rhombohedral Al<sub>2</sub>PAs in R3m, Zn<sub>Al</sub> (next to 3 As and 1 P), 1 out of 16 / DFT-r2SCAN (remark: doubtful: the moment doesn't fit the electron count, so bands are partly filled on this k-mesh) / calculated largest gap near E<sub>F</sub>: 1.371 eV / calculated HOMO-LUMO energy gap ΔE<sub>HL</sub>: 0.000 eV
rhombohedral Sn<sub>2</sub>STe (11-20) surface in R-3m, thickness t = 4.3 Å / DFT-PBEsol / surface energy per unit area: 0.22 J/m2
tetragonal Ga<sub>2</sub>InSb<sub>3</sub> (100) surface in I-4m2, thickness t = 8.9 Å / SCAN / calculated band gap: 0.53 eV
rhombohedral Bi<sub>2</sub>Te<sub>3</sub> in R-3m, two-dimensional crystal, 2-layer / PBE+D4 / electron affinity χ: 3.71 eV; vs measured: Bi2Te3 (R-3m): electron affinity 5.2 eV
Mo3WO12 in Im-3m / DFT-r2SCAN / formation enthalpy: -2.03 eV atom⁻¹
B2 AlNi (110) surface in Pm-3m, thickness t = 8.2 Å / PW91 / WF: 4.80 eV; vs measured: work function 4.81 eV (CsCl structure (B2), (110) face, photoemission low-energy cutoff)
tetragonal ZrHfSi<sub>2</sub>O<sub>8</sub> in I-4m2, Hf<sub>Si</sub><sup>0</sup> (site 2 of 2), 36-atom simulation cell / HSE06@PBE / calculated largest gap near E<sub>F</sub>: 6.828 eV / calculated HOMO-LUMO energy gap ΔE<sub>HL</sub>: 6.828 eV
W<sub>2</sub>MoReS<sub>8</sub>, two-dimensional crystal / revPBE (remark: doubtful: it includes the strain energy of another functional's geometry) / mixing enthalpy ΔH<sub>mix</sub> with respect to MoWS<sub>4</sub> and ReWS<sub>4</sub> in the same 2D structure: 3.936 meV/atom
Pb3SSeTe in P3m1, #156, point defect Se_Pb× (next to 3 S and 3 Se), 24-atom cell, μi = μi(pure element) / DFT-r2SCAN / energy of formation: 2.53 eV
monoclinic MoSeTe in P2<sub>1</sub>/m, two-dimensional crystal, thickness 1 layer / PBE+D3(BJ) / formation enthalpy: -0.33 eV atom⁻¹
hexagonal HfSiC<sub>2</sub> in P6<sub>3</sub>mc, Vac<sub>Hf</sub><sup>0</sup>, 32-atom simulation cell / DFT-PBEsol / average outward relaxation of the first-neighbor shell around the defect: 0.048 Å / largest displacement of a host atom: 0.148 Å
CuAl, slab model of the (110) surface, thickness ~8 Å, Ir replacing the outermost Al atoms / DFT-PBEsol / average nearest-neighbour interatomic distance: 2.509 Å / thickness between the outermost atoms: 6.069 Å / nearest-neighbor distance between a substituted site and the rest of the film: 2.520 Å
monoclinic ZnCdMgO<sub>3</sub> in Cm, Zn<sub>i</sub><sup>0</sup>, 36 atoms per supercell, pure elements as reference / DFT-PBE (remark: doubtful: it includes the strain energy of another functional's geometry) / energy of formation: 3.17 eV
triclinic Si<sub>2</sub>GeN<sub>4</sub> in P1 / PBE+D3(BJ) / calculated largest gap near E<sub>F</sub>: 3.678 eV / calculated HOMO-LUMO energy gap ΔE<sub>HL</sub>: 3.678 eV
monoclinic SbBr<sub>3</sub> in C2/m, Cl<sub>Br</sub> (site 2 of 2), 1 out of 24 / PBE0@PBE / calculated largest gap near E<sub>F</sub>: 3.699 eV / calculated HOMO-LUMO energy gap ΔE<sub>HL</sub>: 3.699 eV
monoclinic Nb<sub>4</sub>AsP<sub>3</sub> in C2 / DFT-PBEsol / density of states within about 0.4 eV of the Fermi energy: 0.256 states/eV per atom / energy of mixing ΔE<sub>mix</sub> (reference states: NbP and NbAs, both in space group I41md): 10.92 meV/atom
TiSeS, sheet / DFT-r2SCAN / electron affinity χ: 5.77 eV
ZnSiPAs in R3m, (11-20) surface, 9.7 Å film / MS2 / WF: 4.94 eV
lonsdaleite Si (0001) surface, 15.9 Å thick hydrogen-passivated film / DFT-PBEsol (remark: doubtful: it includes the strain energy of another functional's geometry) / surface energy referenced to the bulk and molecular H<sub>2</sub>: 0.123 J/m2
monoclinic PtHfS<sub>2</sub>Te<sub>2</sub> in Pm, two-dimensional crystal, thickness 1 layer / SevenNet-0 (machine-learned potential) (remark: doubtful: it includes the strain energy of another functional's geometry) / formation enthalpy: -0.76 eV atom⁻¹
tetragonal BiAgCs<sub>2</sub>I<sub>4</sub>Br<sub>2</sub> in I4/mmm / DFT-PBEsol / average volume per atom: 40.0 A^3/atom
In4Ga2Se3S3, sheet / DFT-PBE / electron affinity χ: 4.54 eV
triclinic Pb<sub>3</sub>S<sub>2</sub>Se in P-1, P<sub>S</sub> (site 3 of 3), 1 out of 12 / DFT-PBEsol (remark: doubtful) / energy of substitution: 1.60 eV
monoclinic AlIn<sub>4</sub>As<sub>2</sub>Sb<sub>3</sub> in Cm / DFT-PBE / calculated HOMO-LUMO energy gap ΔE<sub>HL</sub>: 0.000 eV
ilmenite (FeTiO<sub>3</sub>), (0001) surface plane, thickness t = 9.2 Å / HSEsol / max. atomic spin moment m<sub>s</sub>: 3.466 Bohr magnetons
hexagonal NbC in P6<sub>3</sub>/mmc / DFT-PBEsol / average volume per atom: 11.3 A^3/atom; vs measured: NbC (Fm-3m): volume 11.16 Å³/atom (diffraction)
orthorhombic FeNi<sub>3</sub> (100) surface in Pmmn, thickness t = 6.1 Å / DFT-PBE / surface energy per unit area: 1.97 J/m2
Fe2Si in Fmmm / DFT-r2SCAN / calculated band gap: 0.00 eV
LiC in Immm, (010) surface, 21.7 Å film / DFT-PBEsol / ionization energy: 6.21 eV
monoclinic Ga<sub>4</sub>SeS<sub>3</sub> in Cm / r²SCAN+D3(BJ) (remark: doubtful) / electron band mass: 0.24 m_0
monoclinic Ga<sub>2</sub>Se<sub>3</sub>, Vac<sub>Se</sub><sup>0</sup> (site 1 of 3), 30-atom simulation cell / DFT-r2SCAN / average outward relaxation of the first-neighbor shell around the defect: -0.151 Å / largest displacement of a host atom: 0.738 Å
rhombohedral As<sub>2</sub>FeAlO<sub>6</sub> in R3m / PET-OMat-S (machine-learned potential) / B<sub>0</sub>: 90 GPa